DFT results

Formula & Symmetry & System & observed & Method & Remark & Volume [Å³/atom] \\
\hline
Cd$_2$HgS$_3$ & #115 & - & - & PBEsol & - & 25 \\
YTaAs & #139 & - & - & PBEsol & - & 20 \\
t-selenium & - & - & volume = 27.10 Å³/atom (diffraction) & HSE06+D3(BJ) & - & 25 \\
Sr2CuO3 & Immm & -1% uniaxial strain along [001] & unstrained Sr2CuO3 (Immm): volume = 14.54 Å³/atom (diffraction) & PBEsol & - & 14 \\
Ca$_2$ZnO$_3$ & #62 & - & - & rigid-ion Morse (force field) & - & 12 \\
ordered Hf$_{0.5}$Zr$_{0.5}$SnS$_4$ & #119 & - & - & rev-vdW-DF2 & - & 24 \\
BiSb$_3$Te$_4$Br$_4$ & #8 & - & - & rVV10 & - & 35 \\
SrAuZnSi$_2$ & #22 & - & - & r2SCAN & - & 19 \\
V4GaGe & P4/mmm & +2% biaxial strain in the (001) plane & - & r2SCAN & - & 14 \\
CaAgMgSi$_2$ & #119 & - & - & PBEsol & - & 19 \\
Al2PSb & Cm & - & - & r2SCAN+SOC & - & 25 \\
YAgOSe & P4/nmm & - & - & HSE06 & - & 18 \\
CuPt-ordered GaP$_{0.5}$As$_{0.5}$ & - & -0.5% (0001) biaxial strain & - & MACE-MPA-0 (machine-learned potential) & - & 22 \\
delafossite CuGaO2 & R-3m & at 7.5 GPa & CuGaO2 (R-3m) at ambient pressure: volume = 11.32 Å³/atom (diffraction) & PBEsol+D3 & - & 10 \\
CH$_5$NO$_2$ & #7 & under an applied pressure of 3 GPa & - & r2SCAN+D3(BJ)-ATM & - & 7 \\
Ba$_2$TiMnSe$_6$ & #164 & +1.5% (0001) biaxial strain & - & HSE06 & not the ground state & 27 \\
ordered Sc$_{0.5}$Al$_{0.5}$N & #123 & under an applied pressure of 3 GPa & - & vdW-DF3-opt1 & - & 10 \\
YAlSe3 & P3m1 & - & - & rev-vdW-DF2 & - & 27 \\
Ag$_2$SiSe$_3$ & #14 & - & - & SevenNet-0 (machine-learned potential) & - & 26 \\
Zr$_2$Ti$_3$WC$_6$ & #123 & - & - & PBEsol & - & 11 \\
PbMg$_4$SeTe$_4$ & #139 & - & - & r2SCAN & - & 27 \\
Hf$_2$RuN & #71 & - & - & r2SCAN & - & 16 \\
Mg$_3$Cu$_2$In & #123 & - & - & HSE06 & - & 18 \\
TaMn$_2$Ga & #123 & - & - & PBEsol & - & 13 \\
CaYSeS & #160 & - & - & optB88-vdW & - & 23 \\
InScO2 & C2/m & - & - & r2SCAN+D3(BJ) & - & 15 \\
ZnBeSe$_2$ & #122 & - & - & r2SCAN+D3(BJ)-ATM & - & 20 \\
ordered LaAlTe$_{0.5}$Se$_{1.5}$ & #6 & - & - & TPSSh & - & 26 \\
BaNi$_3$Zn$_2$ & #191 & - & - & LAK & - & 17 \\
Ba$_4$TeO$_3$ & #221 & - & - & PBEsol & - & 28 \\
SrBi$_2$S$_6$ & #162 & - & - & r2SCAN+SOC & - & 28 \\
Ga2SSe2 & I41md & - & - & r2SCAN & - & 28 \\